Calculations on CsKAgBiBr6 (F-43m, No. 216) (ε_biax = +1.5% in the (110) plane) with PBEsol yield a volume per atom of 35.2 Å3/atom.
Calculations on Tl2LiBiCl6 (P4/mmm, No. 123) with PBE yield a directionally averaged hole effective mass (harmonic mean) of 0.204 mₑ.
Calculations on Si7C4Ge3 (R3m) with SCAN yield a near-Fermi-level density of states (DOS, window half-width ≈ 0.4 eV) of 0.240 states/eV per atom.
Calculations on W2IrCo5 (Amm2, No. 38) with LDA yield a near-Fermi-level density of states (DOS, window half-width ≈ 0.2 eV) of 0.921 states/eV per atom and a highest spin magnetic moment among all atomic sites of 0.001 μ_B.
Calculations on Mn2NiZn (P4/mmm, No. 123) (ε_[100] = +2%, uniaxial) with PBEsol yield a total magnetic moment per atom of 1.89 μB per atom.
Calculations on NaLaZr2O6 (P4/mmm) with SevenNet-l3i5 (machine-learned potential) yield a Voigt–Reuss–Hill shear modulus of 68.25 GPa, an E_Hill of 178.9 GPa, a C11 of 288.8 GPa, a C12 of 65.97 GPa, a C13 of 100.6 GPa and a C33 of 309.9 GPa.
Calculations on Ga2AlN3 (P63mc, No. 186) (applied [0001]–[11-20] shear of +3.38%) with PBEsol (remark: without LO-TO splitting) yield a maximum zone-center phonon frequency (no LO-TO splitting) of 801 1/cm.
With MACE-MPA-0+D3(BJ) (machine-learned potential), we obtain for Ba2SrTi3O9 (Amm2, No. 38) (ε_biax = -1.2% in the (001) plane) a volume per atom of 12.5 Å3/atom.
Calculations on CeRu4P12 (Im-3, No. 204) (at a pressure of 8 GPa) with r²SCAN yield a min. optical phonon freq. at Γ (imag. as negative) of 94.61 1/cm.
With PBE, we obtain for Ru2HgSi (P4/mmm) (+1.2% uniaxial strain along [110]) a near-Fermi-level density of states (DOS, window half-width ≈ 0.2 eV) of 1.071 states/eV per atom and an average electron speed at the Fermi level of 3.131 10⁵ m/s.
With PBE, we obtain for RuPtPd2Si4 (Pm, No. 6) a volume per atom of 14.7 Å3/atom.
With PBEsol, we obtain for rhombohedral Bi (R-3m, No. 166) a volume per atom of 34.4 Å3/atom. When it is measured, the volume is 35.38 Å³/atom (diffraction).